CoMn$_{2}$Sn [F$\bar{4}$3m, #216] / LDA / magnetic moment per atom 0.8 μB/atom; vs experiment: saturation moment per atom 0.745 μB (polycrystal, 5 K, SQUID)
PtS$_{6}$TiV [Cm, #8] / rev-vdW-DF2 / magnetic moment per atom 0.1 μB/atom
Al$_{4}$CoNb$_{2}$ [Cm, #8], spins alternating (110) planes / r2SCAN / magnetic moment per atom 0.0 μB/atom
O$_{8}$RbS$_{2}$V [C2/m, #12] / PBEsol / magnetic moment per atom 0.2 μB/atom
pyrochlore O$_{7}$V$_{2}$Y$_{2}$ / optPBE-vdW / magnetic moment per atom 0.2 μB/atom
Ca$_{4}$O$_{6}$Ru [R$\bar{3}$c, #167], -2.4% uniaxial strain along [0001] / HSE06 / magnetic moment per atom 0.2 μB/atom
CrHf$_{2}$N [P6$_{3}$/mmc, #194] / AM05 (remark: not the ground state) / magnetic moment per atom 0.6 μB/atom
Cl$_{7}$FeTe [P1, #1] / TASK / magnetic moment per atom 0.6 μB/atom
CrPt2In [P4/mmm] / AM05 / magnetic moment per atom 0.0 μB/atom
Co$_{5}$NiPd$_{4}$ [P$\bar{6}$m2, #187] / MS-B86bl / magnetic moment per atom 1.1 μB/atom
MnPd$_{6}$Ta [P$\bar{6}$m2, #187] / r2SCAN / magnetic moment per atom 0.6 μB/atom
FePt$_{3}$Rh$_{2}$ [P3m1, #156] / optPBE-vdW / magnetic moment per atom 0.4 μB/atom
MnNiPdPt [Pmmm, #47], on the lattice of MnCoPtNi / vdW-DF2 / magnetic moment per atom 1.1 μB/atom
neptunium disilicide [C2/c, #15], +3% biaxial strain in the (010) plane / PBEsol+SOC / magnetic moment per atom 0.0 μB/atom
FeInNZn$_{2}$ [P4/mmm, #123] / PBEsol (remark: not the ground state) / magnetic moment per atom 0.1 μB/atom
Re3FePdNi3 [P4mm] / SCAN+rVV10 / magnetic moment per atom 0.5 μB/atom
Fe$_{4}$Si$_{4}$U [I4/m, #87], +3.6% biaxial strain in the (001) plane, other dimensions held / HISS (remark: not the ground state) / magnetic moment per atom 0.3 μB/atom
MnPtTe [R3m, #160], -1.5% uniaxial strain along [1-100], other dimensions held / SOGGA / magnetic moment per atom 0.0 μB/atom
ClEuF [P4/nmm, #129], +2% uniaxial strain along [001], other dimensions held / PBEsol / magnetic moment per atom 2.3 μB/atom
IrMnO$_{4}$ [P2/m, #10], +2% biaxial strain in the (100) plane, other dimensions held / LDA / magnetic moment per atom 0.4 μB/atom
orthorhombic yttrium chromite, +1.6% uniaxial strain along [100] / vdW-DF (remark: not the ground state) / magnetic moment per atom 0.6 μB/atom
FeNi [P4/mmm, #123], on the lattice of FePt / TPSS / magnetic moment per atom 1.8 μB/atom; vs experiment: unstrained FeNi (alloy, Fm-3m): saturation moment per atom 1.64 μB (magnetic induction)
Cd$_{2}$Pb$_{3}$VZn [C2/m, #12], on the lattice of VZnCd2Ga3 / HSE12 / magnetic moment per atom 0.4 μB/atom
Ag$_{2}$Si$_{2}$U [I4/mmm, #139] / TASK / magnetic moment per atom 0.6 μB/atom